DFT results

Q: What does r²SCAN+D3(BJ) give for trigonal NbSSe3Ta (space group P-3m1) (at 8 GPa)?
A: The volume is 19.1 Å³/atom.

Task: estimate the MACE-MPA-0 (machine-learned potential) result for tetragonal Ba2O6PrRu (space group P4/mmm) (remark: without LO-TO splitting).
Answer: highest zone-center phonon 733 cm-1

Q: What does LDA give for SbTaO4 (space group Cmc21) (remark: doubtful: it includes the strain energy of another functional's geometry)?
A: The formation energy is -2.61 eV/atom.

Task: estimate the HSE06 result for C8H32B6CrO2 (space group P21/c) (remark: not the ground state; doubtful: the run may have ended in a false, metastable or unconverged electronic or spin state).
Answer: electron effective mass 7.11 m_e

Q: What does HSE06 give for Ba2TiSnO6 (space group P4/mmm) (P4/mmm order with 33% unlike pairs)?
A: The density is 6.698 g/cm³ and the mean distance to the nearest neighbour is 2.162 Å.

Q: What does G0W0+BSE give for orthorhombic AsO8Sc2V (space group Amm2)?
A: The binding energy of the lowest direct exciton is 1.251 eV, the energy of the lowest bright exciton is 4.493 eV, the reflectance at 589 nm is 11.07 % and the refractive index at 589 nm is 1.997.

Q: What does WC give for orthorhombic P14SnZn (space group Pnma) (-3% uniaxial strain along [010])?
A: The uniaxial stress, positive in tension is -5.096 GPa.

Task: estimate the PBEsol result for brannerite CdO6V2.
Answer: volume 11.8 Å³/atom
Measurements on it find a volume of 12.01 Å³/atom (diffraction).